DFT results

Formula  Symmetry  Case  Theory  Cell volume per atom [Å3/atom]  experiment
hexagonal AgCuAl2  P-6m2  ε_biax = -1.5% in the (0001) plane  PBE  15  -
trigonal ordered Ga0.5Al0.5As  P3m1  -  revTPSS  23  -
Pb6OTe5  C2/m  -1.2% biaxial strain in the (001) plane  PET-OMat-S (machine-learned potential)  33  -
trigonal NbAlAs2  P3m1  12 GPa  PET-OMAD-S (machine-learned potential)  18  -
trigonal ordered NbS0.25Se1.75  P3m1  ε_biax = -2% in the (0001) plane  GFN1-xTB (tight binding)  17  -
tetragonal CrN  I4/mmm  ε_biax = +1.2% in the (001) plane  PBE  9  unstrained CrN (Fm-3m): volume = 8.92 Å³/atom (diffraction)
cubic KCaF3  -  -  PBE  18  -
rhombohedral ordered CdS0.5Te0.5  R-3m  -  MACE-MPA-0 (machine-learned potential)  25  -
SnZnSe2  R-3m  -  PBEsol  22  -
cubic Zn3P2  Ia-3  -  MACE-MPA-0 (machine-learned potential)  19  Zn3P2 (P42/nmc): volume = 18.59 Å³/atom (diffraction)
2H-ScCuO2  P63/mmc  +0.8% biaxial strain in the (0001) plane  PBE  13  unstrained ScCuO2 (P63/mmc): volume = 12.77 Å³/atom (50 K, diffraction)
rhombohedral Hg6ZnSeTe6  R3m  -1% uniaxial strain parallel to [0001]  Stillinger-Weber (force field)  32  -